chalcopyrite MgSiAs2 (space group I-42d), +1.5% shear strain between [100] and [001]
functional: TASK
calculated minimum direct band gap: 2.116 eV
experiment: unstrained MgSiAs2 (I-42d): band gap = 1.83 eV

4H-tin disulfide (space group P63mc), -1% [11-20] uniaxial strain
functional: HSE06+D3
calculated minimum direct band gap: 2.542 eV
median photon energy of the optical transitions: 6.789 eV
E(ε) − E(0): 0.954 meV per atom
tension-positive uniaxial stress: -1.263 GPa
experiment: unstrained SnS2 (CdI2 type, P-3m1): smallest direct gap = 2.88 eV (single crystal, forbidden direct transitions, optical absorption)

pyrochlore bismuth stannate, +2% [110] uniaxial strain, lateral dimensions fixed
functional: M08-SO
calculated minimum direct band gap: 6.504 eV
median photon energy of the optical transitions: 10.12 eV

Ba4PbO5 (space group I4), on the lattice of Sr4PbO5
functional: DD-RSH-CAM
calculated minimum direct band gap: 4.056 eV

AuScBrI3 (space group P1)
functional: HSE06 hybrid DFT
calculated minimum direct band gap: 3.368 eV

ordered Mg0.25Zn0.75S0.5Se0.5 (space group Cmm2)
functional: HLE17
calculated minimum direct band gap: 2.897 eV

In4Ga2Se5S (space group P3m1), at 8 gigapascals
functional: MS-B86bl
calculated minimum direct band gap: 0.987 eV

RuFeP4 (space group P2/m), +2% biaxial strain in the (001) plane, other dimensions held
functional: rMS-RPBEl
calculated minimum direct band gap: 0.747 eV

Cd5ZnSSe5 (space group P3m1)
functional: GW (G0W0@r²SCAN)
calculated minimum direct band gap: 1.588 eV

AlSF (space group Amm2)
functional: B3PW91
calculated minimum direct band gap: 4.665 eV

Ba3SnF2 (space group Cmcm), at 1 gigapascals
functional: r2SCAN meta-GGA
calculated minimum direct band gap: 1.207 eV

Cu2CdSnSTe3 (space group Cm)
functional: MS0
remark: doubtful: the gap is so narrow that the bands may be crossed or inverted
calculated minimum direct band gap: 0.108 eV

strontium orthosilicate (Sr2SiO4) (space group I4/mmm)
functional: HSE06 hybrid DFT
calculated minimum direct band gap: 6.238 eV

BaSnTi2O6 (space group Cm)
functional: HSEsol
calculated minimum direct band gap: 3.036 eV

C16H4Cl4N4 (space group P-1), -0.5% isotropic strain within the (010) plane
functional: evGW0@r²SCAN
calculated minimum direct band gap: 3.350 eV

BaCu2TiS4 (space group I222)
functional: evGW@r²SCAN
calculated minimum direct band gap: 2.401 eV

PtC2O4 (space group P21/c)
functional: HSE06 hybrid DFT
calculated minimum direct band gap: 2.915 eV
median photon energy of the optical transitions: 8.595 eV

SnPbGe4Si10 (space group Amm2), -0.75% isotropic strain within the (010) plane
functional: DFT (PBEsol)
calculated minimum direct band gap: 0.217 eV

Mg4CdZnS6 (space group P2/m)
functional: HSE06 hybrid DFT
calculated minimum direct band gap: 2.760 eV
directional harmonic mean hole mass ⟨1/mh*⟩⁻¹: 0.772 m_e

BeAs2 (space group C2/c)
functional: TPSSh
calculated minimum direct band gap: 0.991 eV

Cs4Au2PBi (space group Amm2)
functional: HSE06 hybrid DFT
calculated minimum direct band gap: 1.506 eV
G_VRH: 4.14 GPa
isotropic Young's modulus in the Voigt–Reuss–Hill (VRH) scheme: 11.36 GPa
Poisson's ratio (Hill): 0.370
longitudinal acoustic velocity (polycrystalline average): 1.837 km s⁻¹
transverse elastic wave velocity in the polycrystal: 0.835 km s⁻¹

BaP2O4H4 (space group Ccce), +1% uniaxial strain along [001]
functional: GW (G0W0@PBEsol)
calculated minimum direct band gap: 7.658 eV

Zr2N2O (space group I4/mmm), +2% isotropic strain within the (100) plane
functional: GW (G0W0@HSE06)
calculated minimum direct band gap: 3.311 eV

C12H10N2Te2 (space group P1), at 4.5 GPa
functional: r²SCAN+D3(BJ)
calculated minimum direct band gap: 1.571 eV

potassium hexabromotitanate (K2TiBr6) (space group I4/m)
functional: LAK
calculated minimum direct band gap: 1.948 eV

TlSe-type InGaTe2 (space group I4/mcm), +2% uniaxial strain along [100]
functional: r2SCAN meta-GGA
remark: doubtful: the gap is so narrow that the bands may be crossed or inverted
calculated minimum direct band gap: 0.114 eV

YLuTa2N4O2 (space group Fmm2), on the lattice of LaLuTa2N4O2
functional: LC-ωPBE
calculated minimum direct band gap: 6.767 eV
median photon energy of the optical transitions: 11.24 eV

ordered Sc0.625Ga0.375N (space group Cmmm)
functional: vdW-DF-cx
calculated minimum direct band gap: 0.730 eV

In6TaVO8 (space group Pmm2), -0.8% isotropic strain within the (001) plane
functional: HSE06 hybrid DFT
calculated minimum direct band gap: 2.143 eV
E(ε) − E(0): 0.550 meV per atom
direction-averaged in-plane stress σip (positive for tension): -0.489 GPa

In4Al3Sb4As3 (space group Imm2)
functional: HSE12
calculated minimum direct band gap: 1.079 eV

Mg2TiO4 (space group Imma), at 16 GPa
functional: mBJ
calculated minimum direct band gap: 4.508 eV

strontium zirconium selenide (SrZrSe3) (space group Pnma), +1% [001] uniaxial strain, lateral dimensions fixed
functional: HSE06 hybrid DFT
calculated minimum direct band gap: 0.925 eV